LDA gives NaAgSc2TeSe3 (space group Pmmm) a formation energy of -1.1 eV/atom.
PBE0@PBE gives a neutral Si_{Ge} center (site 2 of 2) in GeSi₆ (space group #8) (supercell of 42 atoms) a calculated widest gap near the Fermi level of 1.717 eV and a calculated gap between filled and empty levels of 1.717 eV.
LAK predicts that Al substituting for C in SnCSi6 (space group R3m) (1 in 4) (remark: doubtful: it includes the strain energy of another functional's geometry) has a substitution energy of -1.6 eV.
GGA-PBEsol gives In substituting for Si in Ti2SiGe (space group Pmmm) (1 in 8) a density of states within about 0.4 eV of the Fermi level of 0.648 states/eV per atom.
GGA-PBEsol gives Ca₂HfGeO₆ (space group #225) a bulk modulus of 189 GPa.
PBE+D3(BJ) gives a (101̄0)-oriented slab of magnesium telluride (MgTe) (≈12 Å thick, Te → Se substitution at the outermost Te sites) an ionization energy of 5.8 eV.
GGA-PBE gives the zirconium titanium indium nitride ZrTiInN (space group #187) a lattice constant a of 3.193 Å, a lattice constant c of 14.59 Å, a density of 6.907 g/cm³, a mean distance to the nearest neighbour of 2.396 Å and a shortest distance between two atoms of 2.117 Å.
GGA-PBE gives a neutral Mg vacancy (site 6 of 6) in Mg6SbAs3 (space group Cm) (30-atom cell, from the pure elements) a formation energy of 2.0 eV.
GGA-PBEsol gives manganese diselenide (MnSe₂) (space group #205) (remark: not the ground state) a net magnetic moment of 0.3 μB/atom. Experimentally, MnSe2 (P-3m1) has a saturation moment per atom of 1.3 μB (monolayer, film, approximate, MBE-grown on GaSe-seeded GaAs).
PBE+U gives LiNbO3-type GaFeO3 (space group R3c) (remark: not the ground state) a largest spin moment on one atom of 4.219 μB. In the lab, GaFeO3 (Pna21) shows an ordered moment of 4.5 μB (for Fe, Fe2 site).
HSE03 predicts that hexagonal-diamond germanium(0001) surface (9.9 Å thick hydrogen-passivated film) has a calculated smallest direct gap of 0.775 eV.
GGA-PBEsol gives the Co-Al compound CoAl₂ (space group #164) a density of states within about 0.4 eV of the Fermi level of 0.647 states/eV per atom, a spin polarisation near the Fermi level of -11.27 % and a largest spin moment on one atom of 0.444 μB.
PBE+D3(BJ) gives ZrMoSe₂Te₂ (space group #8) a volume of 24 Å³/atom.
LDA gives a two-dimensional crystal of CaFCl (space group #156) (layer number N = 1) a mean electron effective mass of 0.78 m_e.
HSE06 predicts that cuprite-type argentous oxide(1 1 1) surface (thickness t = 5.4 Å) has an ionization energy of 6.0 eV.
optB88-vdW predicts that the (110) surface of Ti2CN (space group P4/mmm) (8.6 Å film) has a work function of 3.9 eV.
GGA-PBE gives B substituting for C (site 4 of 6) in SnSi5C6 (space group Cm) (1 in 12) a substitution energy of 1.6 eV.
GGA-PBE predicts that the (10-10) surface of C14 TaCo2 (space group P63/mmc) (4.1 Å film) has a surface energy of 2.8 J/m2.
r²SCAN gives the hafnium zirconium nitride Hf₃Zr₂N₅ (space group #12) a density of states within about 0.4 eV of the Fermi level of 0.302 states/eV per atom.
HSE06 predicts that SnGe₃Si₈ (space group #156) has a calculated widest gap near the Fermi level of 0.711 eV and a calculated gap between filled and empty levels of 0.711 eV.
PBE+D3(BJ) gives a neutral v_{Se} center (next to 3 Ta) in MoTaS₂Se₂ (space group #156) (24-atom cell, μ_i = μ_i(pure element)) a formation energy of 2.5 eV.
rev-vdW-DF2 gives AlBNP(112̄0) surface (space group #156) (thickness t = 6.3 Å) (remark: doubtful: it includes the strain energy of another functional's geometry) a surface energy of 1.5 J/m2.
GGA-PBEsol predicts that the titanium molybdenum carbide TiMoC (space group #119) has a volume of 13 Å³/atom.
LDA gives the zinc cadmium telluride Zn₃CdTe₄ (space group #215) (remark: doubtful) a mean electronic relative permittivity of 9.305 and a long-wavelength refractive index (mean over directions) of 3.050.
LDA gives the (100) surface of PdNi (space group C2/m) (4.3 Å film) (remark: doubtful: it includes the strain energy of another functional's geometry) a surface energy of 2.3 J/m2.
r²SCAN predicts that Ge substituting for Si in A15 V3Si (space group Pm-3n) (1 in 8) has a density of states within about 0.4 eV of the Fermi level of 1.181 states/eV per atom.
PBE+D4 predicts that a two-dimensional crystal of Ga₂TeS (remark: doubtful) has an electron affinity of 4.1 eV.
GGA-PBEsol predicts that a neutral v_{O} center in BCT-zinc(II) oxide (supercell of 32 atoms, under zinc-rich conditions) (remark: doubtful: it includes the strain energy of another functional's geometry) has a formation energy of 1.2 eV.
PET-OMAD-S+D3(BJ) (machine-learned potential) predicts that CdZn₄S₄Te (space group #160) (remark: without LO-TO splitting) has a highest zone-center phonon frequency of 348 cm-1.
LDA predicts that a two-dimensional crystal of 1T-tin(IV) sulfide (2-layer) has an ionization energy of 6.9 eV. In experiments on SnS2 (P-3m1), the ionisation energy is 6.44 eV (single crystal, 300 K, slight surface contamination, possible band bending, XPS).
GGA-PBEsol predicts that a Ge_{P} center in InPS₄ (space group #5) (doped at 1 in 5, biaxially strained by +0.75% in the (100) plane) (remark: doubtful: the moment doesn't fit the electron count, so bands are partly filled on this k-mesh) has a net spin moment of the cell of 0.501 μB and a largest spin moment on one atom of 0.044 μB.
HSE06@PBE gives the (0 0 1) face of zirconium(IV) sulfide (ZrS₂) (space group #14) (thickness t = 12.4 Å) an ionization energy of 5.9 eV. Measurements on ZrS2 (P-3m1) find an ionisation energy of 6.9 eV (single crystal, (001) face, photoemission threshold).